DFT results

HfZr3Se8 in P-3m1 by rev-vdW-DF2 (remark: doubtful: the gap is so narrow that the bands may be crossed or inverted) → computed energy band gap 0.07 eV
Ga4Al2Sb2PN3 in Pm by PBEsol → computed energy band gap 0.00 eV
CuLaO<sub>2</sub>, slab model of the (11-20) surface, slab thickness of about 8 Å by HSEsol → computed energy band gap 3.56 eV
trigonal C<sub>2</sub>HfSi in P3m1, no. 156 by AM05 → computed energy band gap 1.18 eV
orthorhombic NbSi<sub>2</sub>Ti(010) in Immm, no. 71, film thickness 8.9 Å by PBEsol → computed energy band gap 0.00 eV
hexagonal molybdenum monocarbide (MoC) in P6<sub>3</sub>/mmc, no. 194, (10-10)-oriented surface, film thickness 12.6 Å by rVV10 → computed energy band gap 0.00 eV [expt.: bulk MoC (NaCl type, Fm-3m): band gap 0 eV (a metal, no gap)]
rutile-type ZrO2 in P42/mnm, (100) surface, 4.9 Å film by PBEsol → computed energy band gap 4.29 eV [expt.: bulk ZrO2 (phase not stated): band gap 5.8 eV]
α-zinc dichloride(110), film thickness 7.8 Å by PBEsol → computed energy band gap 3.82 eV
orthorhombic PdPtSi<sub>2</sub>(010) in Pmn2<sub>1</sub>, no. 31, film thickness 5.5 Å by PBEsol → computed energy band gap 0.00 eV
w-aluminum nitride(11-20), film thickness 9.4 Å by PBE → computed energy band gap 2.96 eV [expt.: bulk AlN (2H, P63mc): band gap 6.2 eV (300 K)]
CuPt-ordered AsGa<sub>2</sub>P(11-20), film thickness 4.0 Å by PBEsol+D3 → computed energy band gap 1.69 eV [expt.: bulk AsGa2P (alloy, F-43m): band gap 2.0 eV (300 K)]
HfNbO8TiW in Pm by LDA → computed energy band gap 0.00 eV
monoclinic Ga<sub>2</sub>InN<sub>3</sub> in Cm, no. 8 by PBE → computed energy band gap 0.66 eV
monoclinic BiSb<sub>5</sub>Se<sub>3</sub>Te<sub>6</sub> in Cm, no. 8, 2D sheet, 2-layer slab by LDA → computed energy band gap 0.41 eV
monoclinic Hf<sub>3</sub>N<sub>4</sub>Zr<sub>3</sub> in Cm, no. 8 by PBE → computed energy band gap 0.00 eV
corundum-type indium sesquioxide(0001) in R-3c, no. 167, film thickness 14.6 Å by HSE06@PBE → computed energy band gap 2.63 eV [expt.: bulk In2O3 (corundum type, R-3c): band gap 3.0 eV (approximate)]